Calculated properties

Q: What does r2SCAN give for Pt$_4$DyAs$_3$ (P4/mmm)?
A: The V/N is 18.6 Å³ per atom.

Q: What does HSE06 give for SnSiO4 (I-4)?
A: The V/N is 18.4 Å³ per atom.

Q: What does r2SCAN+rVV10 give for Zr$_3$Tm$_4$O$_{12}$ (P-1)?
A: The V/N is 12.7 Å³ per atom.

Task: estimate the r2SCAN result for LiZr16As15 (Im-3m).
Answer: V/N 20.3 Å³ per atom

Task: estimate the r2SCAN+rVV10 result for rocksalt YN (Fm-3m).
Answer: V/N 14.6 Å³ per atom
Experimentally, YN (Fm-3m) has a volume of 14.65 Å³/atom (diffraction).

Task: estimate the r2SCAN+rVV10 result for Sr$_2$GeSe$_4$ (Ama2).
Answer: V/N 28.8 Å³ per atom
When it is measured, the volume is 28.70 Å³/atom (diffraction).

Task: estimate the r2SCAN+rVV10 result for rhombohedral BaTiO3 (R3m).
Answer: V/N 12.8 Å³ per atom
In experiments on it, the volume is 12.84 Å³/atom (diffraction).

Task: estimate the r2SCAN+rVV10 result for LiSbF$_6$ (R-3).
Answer: V/N 12.0 Å³ per atom